TaV2Rh3Ni6 (space group C2/m, #12) (+3% biaxial strain in the (100) plane) was studied in PBEsol, where its N(E) within ~0.4 eV of EF equals 0.999 states/eV per atom, its elastic strain energy equals 30.96 meV atom⁻¹ and its mean in-plane stress (negative in compression) equals 12.89 GPa.

Within PBEsol, Zr2TiV6Mn3 (space group Immm, #71) is found to have a N(E) within ~0.4 eV of EF of 1.055 states/eV per atom.

CoRh2Se2O2 (space group Imma, #74) was studied in r2SCAN+rVV10, where its N(E) within ~0.4 eV of EF equals 0.441 states/eV per atom.

Ca2Y4Au4ZnAgIn6 (space group Imm2, #44) was studied in r2SCAN, where its N(E) within ~0.4 eV of EF equals 0.348 states/eV per atom.

Within PBEsol, LuSe2 (space group Pmmn, #59) (+3% uniaxial strain along [100], other dimensions held) (remark: doubtful: the cells may differ in a second way, such as a distortion that only some of them made, so their differences needn't come from the stated change) is found to have a N(E) within ~0.4 eV of EF of 0.071 states/eV per atom and a uniaxial tensile stress (negative in compression) of 2.252 GPa.

ScICl (space group P1) (-0.75% biaxial strain in the (001) plane) was studied in r2SCAN+D3(BJ) (remark: doubtful: the average over energy may be far from the value at the Fermi level itself, and can even change the other way), where its N(E) within ~0.4 eV of EF equals 0.575 states/eV per atom.

Within PBEsol, Mn2Pd3 (space group I4/mmm, #139) (spins up-up-down) is found to have a N(E) within ~0.4 eV of EF of 0.522 states/eV per atom, a DOS spin polarization near EF of -2.63 %, a largest single-site spin moment (m_max) of 3.815 μ_B and an E − E(FM start) of -63.61 meV per Mn atom. Measurements on Mn0.80Pd1.20 (alloy, CuAuI type, P4/mmm) find an ordered moment of 4.2 μB (for Mn, 298 K, neutron diffraction).

Within rev-vdW-DF2, Ti2AsPSe8 (space group C2/m, #12) is found to have a N(E) within ~0.4 eV of EF of 0.426 states/eV per atom.

Within LDA, CaCu2O3 (space group Pmmn, #59) (+0.5% biaxial strain in the (001) plane) is found to have a N(E) within ~0.4 eV of EF of 0.283 states/eV per atom.

WCr10 (space group C2/m, #12) was studied in r2SCAN, where its N(E) within ~0.4 eV of EF equals 0.673 states/eV per atom.

NaLaNiCuAs2 (space group P-6m2, #187) (+1.6% biaxial strain in the (0001) plane, other dimensions held) was studied in r2SCAN+SOC, where its N(E) within ~0.4 eV of EF equals 0.545 states/eV per atom.

Within r2SCAN, SrCaFeGeO6 (space group I-4m2, #119) is found to have a N(E) within ~0.4 eV of EF of 0.069 states/eV per atom, a DOS spin polarization near EF of 70.80 % and a largest single-site spin moment (m_max) of 3.353 μ_B.

In4Ga2N5As (space group P3m1, #156) was studied in r2SCAN+rVV10, where its N(E) within ~0.4 eV of EF equals 0.154 states/eV per atom.

Ta6NbWC4N4 (space group Fmm2, #42) (+2% uniaxial strain along [010], other dimensions held) was studied in HSE12, where its N(E) within ~0.4 eV of EF equals 0.316 states/eV per atom.

Within PBEsol, Ni2Si (space group Pnma, #62) is found to have a N(E) within ~0.4 eV of EF of 0.416 states/eV per atom.

Within PBEsol, Te3MoO12 (space group Pmmm, #47) (on the lattice of W3MoO12) is found to have a N(E) within ~0.4 eV of EF of 0.300 states/eV per atom.

Y3ZnGa2 (space group I4/mmm, #139) (-3% biaxial strain in the (001) plane) was studied in r2SCAN, where its N(E) within ~0.4 eV of EF equals 0.527 states/eV per atom, its elastic strain energy equals 11.78 meV atom⁻¹ and its mean in-plane stress (negative in compression) equals -2.465 GPa.

YNiO3 (space group Pnma) was studied in r2SCAN, where its N(E) within ~0.4 eV of EF equals 0.127 states/eV per atom, its DOS spin polarization near EF equals 98.10 % and its largest single-site spin moment (m_max) equals 0.940 μ_B. In experiments on YNiO3 (monoclinic distorted perovskite, insulating state, P21/c), the ordered moment is 1.4 μB (powder, for Ni).

Within r2SCAN, Ti2O3 (space group Ia-3, #206) is found to have a N(E) within ~0.4 eV of EF of 0.576 states/eV per atom, a DOS spin polarization near EF of 91.78 %, a G_Hill of 63.28 GPa, a VRH Young's modulus of 172.0 GPa, an elastic modulus C11 of 290.9 GPa and an elastic modulus C12 of 158.6 GPa. In experiments on Ti2O3 (α-Al2O3 type, R-3c), the shear modulus is 93.92 GPa (300 K, Hill average of single-crystal constants, ultrasonic pulse).

Within LDA, Co6Pt2SiGe3 (space group P3m1, #156) is found to have a N(E) within ~0.4 eV of EF of 0.939 states/eV per atom and a largest single-site spin moment (m_max) of 0.002 μ_B.

Within TASK, SrIrRhO6 (space group P312, #149) is found to have a N(E) within ~0.4 eV of EF of 0.519 states/eV per atom, a DOS spin polarization near EF of 25.54 % and a largest single-site spin moment (m_max) of 0.998 μ_B.

VTaSe4 (space group P2/c, #13) was studied in HISS (remark: doubtful: the cells may be in different spin or electronic states, so their differences needn't come from the stated change), where its N(E) within ~0.4 eV of EF equals 0.094 states/eV per atom.

Ti2PtAl3 (space group P63/mmc, #194) was studied in PBEsol+SOC, where its N(E) within ~0.4 eV of EF equals 0.960 states/eV per atom, its largest single-site spin moment (m_max) equals 0.089 μ_B and its largest orbital moment magnitude on any atom equals 0.004 μ_B.

Within HSE06, ZrB12 (space group Fm-3m, #225) (+2% biaxial strain in the (001) plane) is found to have a N(E) within ~0.4 eV of EF of 0.088 states/eV per atom, an elastic strain energy of 10.39 meV atom⁻¹ and a mean in-plane stress (negative in compression) of 10.52 GPa.